DFT results

* orthorhombic Cd$_{3}$Hg$_{2}$S$_{4}$Te (space group Imm2): r2SCAN meta-GGA (remark: doubtful: the gap is so narrow that the bands may be inverted) electron effective mass 0.06 m_e
* CoB2 (space group Pmmn): DFT (PBEsol) lowest optical phonon at the zone centre (negative if imaginary) 192.2 cm⁻¹
* Tl3BiSe4 (space group I4/mmm): DFT-LDA (remark: without LO-TO splitting) highest zone-center phonon 128 cm-1
* trigonal Nb$_{2}$CN (space group P3m1): TPSS (remark: doubtful) mean Fermi velocity 3.260 10⁵ m/s
* tetragonal CaY$_{2}$SnO (space group P4/mmm): r2SCAN meta-GGA formation energy -1.62 eV/atom
* tetragonal CsLiZnSe$_{2}$ (space group I$\bar{4}$m2): DFT (PBEsol) volume 24.9 Å³/atom
* orthorhombic HfVW$_{2}$ (space group Cmmm): HSE06 hybrid DFT computed band gap 0.00 eV
* rhombohedral SrSi (space group R$\bar{3}$m): HSE06 hybrid DFT volume 30.4 Å³/atom [experiment: SrSi (Cmcm): volume 27.64 Å³/atom (diffraction)]
* cubic KRbNaBiF$_{6}$ (space group F$\bar{4}$3m): DFT (PBEsol) lowest optical phonon at the zone centre (negative if imaginary) -93.06 cm⁻¹, mean electronic relative permittivity 2.289, long-wavelength refractive index (mean over directions) 1.513, birefringence (extraordinary less ordinary index) 0.000
* trigonal Ba$_{3}$S$_{2}$Te (space group P$\bar{3}$m1): MVS hole mass (harmonic mean over directions) 0.696 m_e
* orthorhombic Sr$_{2}$Cu (space group Pnnm), with the lattice vectors of Sr$_{2}$Au: DFT (PBEsol) (remark: without LO-TO splitting) highest zone-center phonon 131 cm-1
* tetragonal Cs$_{2}$SrCaI$_{2}$Br$_{4}$ (space group I4/mmm): DFT (PBEsol) volume 41.4 Å³/atom
* In3GaAl2As6 (space group P-4m2): PET-OMAD-S+D3(BJ) (machine-learned potential) shear modulus (Hill average) 28.33 GPa, Young's modulus (Hill average) 74.14 GPa, elastic constant C11 111.1 GPa, elastic constant C12 29.99 GPa, elastic constant C13 52.33 GPa, elastic constant C33 88.79 GPa
* monoclinic CsBeCl$_{3}$ (space group C2/m): DFT (PBEsol) (remark: doubtful) hole mass (harmonic mean over directions) 4.167 m_e
* monoclinic ScCuSTe (space group C2/m): HSE06 hybrid DFT highest zone-centre vibration of the computed cell 313.1 cm⁻¹
* Mg2ZnBN3 (space group P63/mmc): DFT (PBEsol) (remark: doubtful) static dielectric constant 9.2